Crystal & Space group & System & Functional & Remark & Result & experimental value \\
\hline
MgZn4O5 & R3m & - & PBEsol & - & a 3.228 Å; cell length c 39.39 Å; crystallographic density Dx 5.127 g/cm³; average nearest-neighbour interatomic distance 1.972 Å; shortest bond length from Zn to its first coordination sphere 1.972 Å; longest Zn–neighbour distance in the first coordination sphere 1.981 Å & - \\
ordered W0.25Mo0.75N & #164 & -0.75% uniaxial deformation along [0001] & r²SCAN & - & a 2.852 Å; cell length c 11.38 Å; crystallographic density Dx 10.93 g/cm³; average nearest-neighbour interatomic distance 2.159 Å; shortest bond length from N to its first coordination sphere 2.136 Å; longest N–neighbour distance in the first coordination sphere 2.208 Å & - \\
ordered Sn0.5Ge0.5O2 & #150 & at 0.5 GPa & r²SCAN & - & a 5.327 Å; cell length c 9.856 Å; crystallographic density Dx 3.501 g/cm³; average nearest-neighbour interatomic distance 1.814 Å & - \\
ScInAlN3 & #8 & - & PBEsol & - & a 16.17 Å; b-axis lattice constant 3.112 Å; cell length c 5.477 Å; crystallographic density Dx 5.837 g/cm³; average nearest-neighbour interatomic distance 2.103 Å; conventional unit cell angle β 109.1 degrees & - \\
LaLuAl2O6 & I-42m & +1.2% uniaxial strain along [001] & PBE & - & a 5.272 Å; cell length c 7.653 Å; crystallographic density Dx 7.243 g/cm³; average nearest-neighbour interatomic distance 2.011 Å; shortest bond length from Al to its first coordination sphere 1.913 Å; longest Al–neighbour distance in the first coordination sphere 1.916 Å & - \\
Al3As2Sb & #119 & - & PBEsol & - & a 4.135 Å; cell length c 17.51 Å; crystallographic density Dx 3.912 g/cm³; average nearest-neighbour interatomic distance 2.509 Å & - \\
Mg3Cd2O5 & Immm & - & PBEsol & - & a 3.088 Å; b-axis lattice constant 4.437 Å; cell length c 15.86 Å; crystallographic density Dx 5.772 g/cm³; average nearest-neighbour interatomic distance 2.139 Å; shortest bond length from Cd to its first coordination sphere 2.226 Å & - \\
Pb4S3Se & R-3m & - & PBEsol & - & a 4.208 Å; cell length c 41.23 Å; crystallographic density Dx 7.910 g/cm³; average nearest-neighbour interatomic distance 2.966 Å; shortest bond length from Se to its first coordination sphere 3.034 Å; longest Se–neighbour distance in the first coordination sphere 3.034 Å & - \\
Sr2RuSnO6 & #87 & at 2.5 GPa & PBEsol & - & a 5.548 Å; cell length c 8.079 Å; crystallographic density Dx 6.557 g/cm³; average nearest-neighbour interatomic distance 2.096 Å; shortest bond length from O to its first coordination sphere 1.978 Å; longest O–neighbour distance in the first coordination sphere 2.061 Å & - \\
GaBNSb & #156 & - & PBEsol & - & a 3.446 Å; cell length c 5.833 Å; crystallographic density Dx 5.986 g/cm³; average nearest-neighbour interatomic distance 1.856 Å; shortest bond length from B to its first coordination sphere 1.555 Å; longest B–neighbour distance in the first coordination sphere 1.555 Å & - \\
CoPdNi2Ge4 & Pm & -3.6% biaxial strain in the (001) plane & PBEsol & - & a 5.222 Å; b-axis lattice constant 3.288 Å; cell length c 6.186 Å; crystallographic density Dx 8.963 g/cm³; average nearest-neighbour interatomic distance 2.330 Å; shortest bond length from Ge to its first coordination sphere 2.263 Å & - \\
WSiC2 & #156 & +1.5% isotropic strain within the (0001) plane & PBEsol & - & a 3.136 Å; cell length c 5.545 Å; crystallographic density Dx 8.296 g/cm³; average nearest-neighbour interatomic distance 1.944 Å; shortest bond length from C to its first coordination sphere 1.899 Å; longest C–neighbour distance in the first coordination sphere 2.096 Å & - \\
K4HgCS & #160 & +1% isotropic strain within the (0001) plane & PBEsol & - & a 5.427 Å; cell length c 24.96 Å; crystallographic density Dx 3.139 g/cm³; average nearest-neighbour interatomic distance 2.698 Å; shortest bond length from Hg to its first coordination sphere 1.994 Å; longest Hg–neighbour distance in the first coordination sphere 1.994 Å & - \\
MnNi3 & #123 & +1.6% uniaxial deformation along [001] & PBE & - & a 2.498 Å; cell length c 7.198 Å; crystallographic density Dx 8.538 g/cm³; average nearest-neighbour interatomic distance 2.498 Å; shortest bond length from Ni to its first coordination sphere 2.498 Å; longest Ni–neighbour distance in the first coordination sphere 2.531 Å & - \\
InAl2P3 & #36 & -2.25% isotropic strain within the (001) plane & PBE & - & a 11.68 Å; b-axis lattice constant 6.749 Å; cell length c 6.617 Å; crystallographic density Dx 3.332 g/cm³; average nearest-neighbour interatomic distance 2.378 Å; shortest bond length from Al to its first coordination sphere 2.344 Å & - \\
HfSnS4 & #156 & +1% isotropic strain within the (0001) plane & PBE+D3(BJ) & - & a 3.671 Å; cell length c 11.60 Å; crystallographic density Dx 5.217 g/cm³; average nearest-neighbour interatomic distance 2.568 Å; shortest bond length from Hf to its first coordination sphere 2.555 Å; longest Hf–neighbour distance in the first coordination sphere 2.556 Å & - \\
PdNi & #166 & - & PBE & - & a 2.699 Å; cell length c 12.71 Å; crystallographic density Dx 10.26 g/cm³; average nearest-neighbour interatomic distance 2.629 Å; shortest bond length from Pd to its first coordination sphere 2.629 Å; longest Pd–neighbour distance in the first coordination sphere 2.699 Å & - \\
cubic SrTiO3 & - & +0.75% isotropic strain within the (111) plane & PBEsol & - & a 3.909 Å; crystallographic density Dx 5.100 g/cm³; average nearest-neighbour interatomic distance 2.114 Å; shortest bond length from Sr to its first coordination sphere 2.753 Å; longest Sr–neighbour distance in the first coordination sphere 2.775 Å; lattice strain Δd/d0 of the (111) planes -0.474 % & unstrained SrTiO3 (isometric, Pm-3m): density 5.13 g/cm³ (single crystal); unstrained SrTiO3 (perovskite, Pm-3m): a = 3.92 Å (cubic or pseudocubic cell) \\
CoIr2 & P-3m1 & - & PBEsol & - & a 2.663 Å; cell length c 6.355 Å; crystallographic density Dx 18.87 g/cm³; average nearest-neighbour interatomic distance 2.562 Å; shortest bond length from Co to its first coordination sphere 2.562 Å; longest Co–neighbour distance in the first coordination sphere 2.663 Å & - \\
Mn3Fe3Sn2 & #99 & - & PBEsol & - & a 3.773 Å; cell length c 7.479 Å; crystallographic density Dx 8.886 g/cm³; average nearest-neighbour interatomic distance 2.635 Å & - \\
NiSi2 & #225 & +2% uniaxial deformation along [111] & PBE & - & a 5.461 Å; crystallographic density Dx 4.687 g/cm³; average nearest-neighbour interatomic distance 2.358 Å; shortest bond length from Si to its first coordination sphere 2.358 Å; longest Si–neighbour distance in the first coordination sphere 2.385 Å; ⟨ε⊥⟩ -0.519 % & unstrained NiSi2 (cubic, Fm-3m): density 4.89 g/cm³; unstrained NiSi2 (fluorite, Fm-3m): a = 5.395 Å \\
InGa2AlP4 & Cm & at 1.5 GPa & PBEsol & - & a 12.97 Å; b-axis lattice constant 3.903 Å; cell length c 6.754 Å; crystallographic density Dx 3.997 g/cm³; average nearest-neighbour interatomic distance 2.361 Å & - \\
chalcopyrite AgGaS2 & I-42d & - & PBEsol & - & a 5.668 Å; cell length c 10.57 Å; crystallographic density Dx 4.727 g/cm³; average nearest-neighbour interatomic distance 2.356 Å & a = 5.75 Å (chalcopyrite, 300 K), density 4.7 g/cm³ (chalcopyrite, 298 K) \\
Ni4N & #215 & - & PBEsol & - & a 3.722 Å; crystallographic density Dx 8.014 g/cm³; average nearest-neighbour interatomic distance 1.733 Å; shortest bond length from Ni to its first coordination sphere 1.733 Å; longest Ni–neighbour distance in the first coordination sphere 1.733 Å & - \\
NaLi2F3 & #71 & at 6 GPa & PBEsol & - & a 2.868 Å; b-axis lattice constant 4.226 Å; cell length c 8.766 Å; crystallographic density Dx 2.934 g/cm³; average nearest-neighbour interatomic distance 1.970 Å; shortest bond length from Na to its first coordination sphere 2.113 Å & - \\
CoNi3 & #139 & +2% uniaxial deformation along [001] & PBEsol & - & a 3.436 Å; cell length c 7.113 Å; crystallographic density Dx 9.292 g/cm³; average nearest-neighbour interatomic distance 2.430 Å; shortest bond length from Co to its first coordination sphere 2.430 Å; longest Co–neighbour distance in the first coordination sphere 2.473 Å & - \\
SrMnSi3O9 & #188 & - & PBE+U & - & a 6.533 Å; cell length c 9.781 Å & - \\
W3Mn3Pt2 & P-6m2 & -3% biaxial strain in the (11-20) plane & PBEsol & - & a 5.397 Å; cell length c 4.110 Å; crystallographic density Dx 17.18 g/cm³; average nearest-neighbour interatomic distance 2.552 Å; shortest bond length from Mn to its first coordination sphere 2.506 Å; longest Mn–neighbour distance in the first coordination sphere 3.092 Å & - \\
β-Ga2Se3 & - & -1.5% isotropic strain within the (001) plane & PBEsol & - & a 6.564 Å; b-axis lattice constant 11.49 Å; cell length c 6.671 Å; crystallographic density Dx 5.240 g/cm³; average nearest-neighbour interatomic distance 2.395 Å; shortest bond length from Se to its first coordination sphere 2.350 Å & Ga2Se3 (Cc): a = 6.66 Å (diffraction structure determination, on the paper's own axes) \\
ordered W0.75Mo0.25O3 & #8 & at 7.5 GPa & r²SCAN & doubtful: the cells may differ in a second way, such as a distortion that only some of them made, so their differences needn't come from the stated change & a 10.64 Å; b-axis lattice constant 10.65 Å; cell length c 3.808 Å; average nearest-neighbour interatomic distance 1.784 Å; shortest bond length from O to its first coordination sphere 1.730 Å; longest O–neighbour distance in the first coordination sphere 1.977 Å & - \\
NiS & #129 & at 2 GPa & PBEsol & - & a 3.655 Å; cell length c 4.479 Å; crystallographic density Dx 5.038 g/cm³; average nearest-neighbour interatomic distance 2.186 Å; mean distance d_avg of the 8 nearest atoms from the Ni site 2.385 Å & NiS (millerite, R3m) at ambient pressure: density 5.5 g/cm³ (given as specific gravity) \\
Mn2PBr & #156 & - & rev-vdW-DF2 & - & a 3.870 Å; cell length c 6.615 Å; crystallographic density Dx 4.273 g/cm³; average nearest-neighbour interatomic distance 2.352 Å & - \\